Simulation summary

* tetragonal Pt3Al (P4/mbm): vdW-DF-cx density of states within about 0.4 eV of the Fermi level 0.527 states/eV per atom
* TaPt4(001) surface (I4/m), 11.7 Å thick: r²SCAN mean distance to the nearest neighbour 2.708 Å, distance between the film's outermost nuclei 9.732 Å, shortest distance between two atoms 2.635 Å
* Y5Te, (110) slab, approx. thickness 13 Å, Sc instead of the outermost Y: r²SCAN density of states within about 0.2 eV of the Fermi level 1.318 states/eV per atom
* Ti2Ru(100) surface (I4/mmm), 4.6 Å thick: r2SCAN+rVV10 work function 3.82 eV
* NbRhAu (I4mm), neutral Rh_Au, 27 atoms/cell: r²SCAN density of states within about 0.4 eV of the Fermi level 0.545 states/eV per atom
* TiRhPtZn (I-4m2): r²SCAN formation energy -0.89 eV/atom
* Sc2VC2(010) surface (C2/c), 19.3 Å thick: r²SCAN calculated band gap 0.00 eV
* Zr5NiZn4 (P4/mmm), (110) surface, 9.2 Å film: r²SCAN work function 4.04 eV
* Cs5CuAs2 (R-3m): PBEsol formation energy -0.31 eV/atom
* Sc8SnSb5 (I-4), Bi substituting for Sb (site 1 of 2), 1 in 10: HISS (remark: doubtful: the cells may differ in a second way, such as a distortion that only some of them made, so their differences needn't come from the stated change) density of states within about 0.4 eV of the Fermi level 0.757 states/eV per atom
* LaNi2BiAs(100) surface (P4/nmm), 4.4 Å thick: r²SCAN (remark: doubtful: the cells may differ in a second way, such as a distortion that only some of them made, so their differences needn't come from the stated change) density of states within about 0.2 eV of the Fermi level 0.666 states/eV per atom
* In2TeS4 (I4/m), (100) surface, 14.5 Å film: PBEsol electron affinity 4.72 eV
* wurtzite GaN (P63mc): PET-MAD-S 1.6 (machine-learned potential) volume 11.4 Å³/atom [expt.: volume 11.52 Å³/atom (diffraction)]
* BiSbTe3 (R3m), free-standing 2D crystal, layer count 1: PET-OMAD-S+D3(BJ) (machine-learned potential) cleavage energy 0.76 J/m2
* Sc5CSe4 (I4/m), neutral Sc_i, 30 atoms/cell: r²SCAN largest shift of a host atom 1.052 Å
* TiBi2, (101) slab, approx. thickness 9 Å, Pb instead of the outermost Bi: PBEsol mean distance to the nearest neighbour 2.813 Å, height between the outermost atoms 7.316 Å, distance from a replaced site to the nearest atom of the rest of the film 2.912 Å